| Crystal | Symmetry | Functional | Charge-transfer energy from the filled bands to the 4f shell [eV] | Valence of the lanthanide in the Hubbard-I limit |
|---|---|---|---|---|
| M-europium tantalate | - | the Hubbard-I limit (on PBEsol, with multiplets scaled to measurement) | 3.5 | 3 |
| NaEuO2 | R-3m | the Hubbard-I limit (on PBEsol, with multiplets scaled to measurement) | 3.25 | 3 |
| EuTiTaO6 | No. 149 | the Hubbard-I limit (on PBEsol, with multiplets scaled to measurement) | 3.2 | 3 |
| EuBiO4 | No. 70 | the Hubbard-I limit (on PBEsol, with multiplets scaled to measurement) | 3.4 | 3 |
| NaEuMo2O8 | I-4 | the Hubbard-I limit (on PBEsol, with multiplets scaled to measurement) | 3.1 | 3 |
| NaEuHf2O6 | No. 65 | the Hubbard-I limit (on PBEsol, with multiplets scaled to measurement) | 1.81 | 3 |
| Ba2YbSbO6 | No. 225 | the Hubbard-I limit (on PBEsol, with multiplets scaled to measurement) | 3.9 | 3 |
| LiEuO2 | Pnma | the Hubbard-I limit (on PBEsol, with multiplets scaled to measurement) | 3.4 | 3 |